DFT results

## InGaS3 in P-3m1, no. 164
G₀W₀@r2SCAN results
calculated band gap by G0W0: 1.99 eV
expt.: InGaS3 (P61): band gap 2.73 eV (imaging spectroscopic ellipsometry)

## YAsO3 in P21/c
G₀W₀@r2SCAN results
calculated band gap by G0W0: 4.59 eV

## PbBi2Nb2O9 (lead bismuth niobate) in I4/mmm, no. 139
G₀W₀@r2SCAN results
calculated band gap by G0W0: 2.56 eV
expt.: PbBi2Nb2O9 (Cmc21): optical gap 2.88 eV

## KAs4O6Cl in P6/mmm, no. 191
G₀W₀@r2SCAN results
calculated band gap by G0W0: 5.76 eV

## YOF (yttrium oxyfluoride) in R-3m, no. 166
G₀W₀@r2SCAN results
calculated band gap by G0W0: 7.38 eV
expt.: band gap 7.2 eV (powder)

## GaAlSeS2 in P-3m1, no. 164
G₀W₀@r2SCAN results
calculated band gap by G0W0: 3.09 eV

## InSbO4 in P21/c
G₀W₀@r2SCAN results
calculated band gap by G0W0: 3.27 eV

## LiInF4 in Pbcn, no. 60, against: InP
G₀W₀@r2SCAN results
calculated band gap by G0W0: 8.90 eV

## LiGaGeO4 in P4_122, no. 91
G₀W₀@r2SCAN results
calculated band gap by G0W0: 5.78 eV

## YBi2O4I in P4/mmm, no. 123
G₀W₀@r2SCAN results
calculated band gap by G0W0: 2.73 eV